Simulation summary

Hf7Mo [I4/mmm]; r²SCAN; cell volume per atom 21 Å3/atom
KNaLiAu3P2 [R3m]; LDA; E_onset (α = 10 μm⁻¹) 0.896 eV; optical constant n at 589 nm 3.022; optical constant n at 193 nm 1.179; imaginary refractive index (193 nm) 1.397
C2H12F6N6Ti [C2/m], at 2 GPa; r2SCAN+D3(BJ); unit-cell parameter c 5.574 angstrom; mass per unit volume 2.004 g/cm³; average nearest-neighbor distance 1.242 angstrom; distance from fluorine to the closest atom in its first coordination shell 1.790 angstrom; distance from fluorine to the furthest atom in its first coordination sphere 1.868 angstrom; volume change -8.404 %
Al4BAs5 [I-4m2]; r2SCANh; theoretical direct band gap 1.705 eV
TiSeS4 [P2/m], on the lattice of ZrSeS4; PET-OMAD-S+D3(BJ) (machine-learned potential); B0 21 GPa
FeAs [I41md]; MS1; net magnetic moment μ 0.8 μB per atom
molybdenum(VI) oxide [Cc]; r²SCAN; E_onset (α = 10 μm⁻¹) 3.456 eV; R(589 nm) 21.04 %; optical constant n at 589 nm 2.695; imaginary refractive index (589 nm) 0.000; optical constant n at 193 nm 1.070; imaginary refractive index (193 nm) 1.214; vs experiment: MoO3 (Pnma): refractive index = 2.3
CuIn6Sb2 [P-62m], P-62m order with 42% unlike pairs; PET-OMAD-S (machine-learned potential); highest phonon frequency at q = 0 for the cell used in the calculation 141.7 cm^-1; energy per atom referenced to the P-62m-ordered phase with 50% unlike pairs 50.60 meV per atom
ZnCuMo2O8 [P-1], at 8 GPa; r²SCAN; net magnetic moment μ 0.1 μB per atom
BaPbNCl [Pmm2], at 6 GPa; HSE06; theoretical band gap 0.0 eV
NbSnS2Se2 [C2/m], +1.5% shear strain between [010] and [001]; HSE06+D3(BJ); theoretical band gap 0.0 eV
nickel; r²SCAN; net magnetic moment μ 0.7 μB per atom; vs experiment: saturation moment per atom = 0.6 μB (bulk value)
Mn2IrRh2PtAl2 [P-4m2]; PBEsol; polycrystalline shear wave velocity 2.898 km s⁻¹; elastic Debye temperature θD 404.4 K
wurtzite lithium bromide, at 3 GPa; PBEsol; static εr 4; vs experiment: LiBr (NaCl type, Fm-3m) at ambient pressure: static permittivity = 13.2 (infrared reflectivity oscillator fit)
cobalt tetraborate [Cmcm], no spin; r²SCAN; cell parameter a 10.80 angstrom; unit-cell edge length b 6.345 angstrom; unit-cell parameter c 5.104 angstrom; mass per unit volume 4.067 g/cm³; average nearest-neighbor distance 1.498 angstrom; vs experiment: CoB4O7 (Cmcm): a = 10.87 Å (single crystal, single-crystal diffraction, on the paper's own axes)
LuMgSn2 [P4/nmm]; WC; ΔHf -0.5 eV atom⁻¹
ordered Ga0.375Al0.625N [P1], P1 order with 58% unlike pairs; LDA (remark: doubtful: it includes the strain energy of another functional's geometry); ΔHf -1.4 eV atom⁻¹
C3H3BrN2O3 [P21/m]; HSE06+D3; distance from oxygen to the closest atom in its first coordination shell 1.221 angstrom; distance from oxygen to the furthest atom in its first coordination sphere 1.440 angstrom
Ca2HfBiO6 [C2/m]; r²SCAN; cell volume per atom 14 Å3/atom
orthorhombic dimolybdenum carbide, +1% biaxial strain in the (100) plane; PBEsol; N(E) within ~0.4 eV of EF 0.555 states/eV per atom; strain-induced change in total energy 3.355 meV per atom; average in-plane stress (σxx + σyy)/2 (tensile > 0) 4.635 GPa
Ag2CuPS4 [Ama2]; LDA (remark: doubtful: it includes the strain energy of another functional's geometry); ΔE relative to the I-4 configuration 11.98 meV per atom
C7H6ClNO2 [P-1], at 1.5 GPa; HSE06+D3 (remark: doubtful); effective mass of electrons 4.15 m0
C12H4P2Se2 [P-1]; HSE06+D3(BJ) (remark: doubtful: it includes the strain energy of another functional's geometry); ΔHf 0.5 eV atom⁻¹
UCaO4 [R-3m]; PBEsol; theoretical direct band gap 2.454 eV